{"formula": "rhombohedral Pb₅Sn₃Se₈", "sg": "No. 166", "xc": "DFT (r2SCAN)", "heat of formation [eV/atom]": -0.58}
{"formula": "monoclinic Y₆Ge₂TeSe₃", "sg": "No. 5", "xc": "DFT (r2SCAN)", "heat of formation [eV/atom]": -1.75}
{"formula": "tetragonal BaZnSiGe₂", "sg": "No. 107", "xc": "DFT (r2SCAN)", "phonon-limited basal-plane resistivity at 300 K [micro-ohm cm]": 12.50, "phonon-limited resistivity along the c axis at 300 K [micro-ohm cm]": 135.2, "λ": 0.543, "electron mean free path at 300 K [nm]": 8.362}
{"formula": "monoclinic ZnCd₂C₃N₆", "sg": "No. 12", "case": "+1% (010) biaxial strain", "xc": "r²SCAN+D3(BJ)-ATM", "remark": "without LO-TO splitting", "top zone-centre optical mode [cm-1]": 2045}
{"formula": "monoclinic Cd₃ZnSe₃Te", "sg": "No. 6", "xc": "DFT-PBEsol", "hole effective mass (harmonic mean over directions) [m₀]": 0.177, "G_Hill [GPa]": 16.79, "Hill-averaged Young's modulus [GPa]": 45.43, "polycrystalline Poisson's ratio ν (Hill average)": 0.353, "v_L (polycrystal) [km s⁻¹]": 3.604}
{"formula": "CsZnSbCl6", "sg": "P312", "xc": "PET-OMat-S (machine-learned potential)", "remark": "without LO-TO splitting", "top zone-centre optical mode [cm-1]": 247}
{"formula": "tetragonal CrSb₂", "sg": "No. 140", "xc": "SCAN", "average DOS within approximately ±0.4 eV of the Fermi level [states/eV per atom]": 0.593, "spin polarisation near the Fermi level [%]": 18.50, "maximum local spin moment [μ_B]": 3.503, "measured": "CrSb2 (orthorhombic marcasite, Pnnm): ordered moment 1.9 μB (for Cr, neutron diffraction)"}
{"formula": "rock-salt TiN", "case": "-1% (111) biaxial strain", "xc": "MEAM (force field)", "strain energy [meV/atom]": 3.841, "half-trace of the in-plane stress tensor (compression negative) [GPa]": -6.578}